| formula | space group | system | functional | result | measured |
|---|---|---|---|---|---|
| Mg4Pd3AuAl2 | C2 | - | r2SCAN | density of states within about 0.4 eV of the Fermi energy 0.340 states/eV per atom; maximum zone-centre vibrational frequency of the computational cell 390.6 1/cm; excess enthalpy over a mechanical mixture of Immm Mg<sub>2</sub>Pd<sub>2</sub>Al and Immm Mg<sub>2</sub>Au<sub>2</sub>Al -9.406 meV atom⁻¹ | - |
| Ga4NP2As | Pmm2 | - | OFR2 | E<sub>f</sub> -0.37 eV per atom | - |
| ordered TiWGe<sub>0.5</sub>Si<sub>0.5</sub> | P4mm | - | MACE-MPA-0 (machine-learned potential) | E<sub>f</sub> -0.40 eV per atom | - |
| LaNbO4 | I41/a | -1.5% uniaxial strain along [001] | HSE06 | computed minimum direct band gap 5.814 eV | unstrained LaNbO4 (monoclinic fergusonite, C2/c): band gap 4.35 eV (powder, UV-vis diffuse reflectance) |
| TiSi3C4 | P-4m2 | at 8 GPa | PBEsol | mean atomic volume 10.6 Å^3/atom | - |
| Pt<sub>3</sub>Se<sub>8</sub> | R-3 | - | HSE06 | mean atomic volume 20.7 Å^3/atom | - |
| SrGaSb | P3m1 | - | r2SCAN | E<sub>f</sub> -0.75 eV per atom | - |
| Lu<sub>2</sub>CrO<sub>6</sub> | I-42m | - | HSE06 | computed band gap 3.55 eV | - |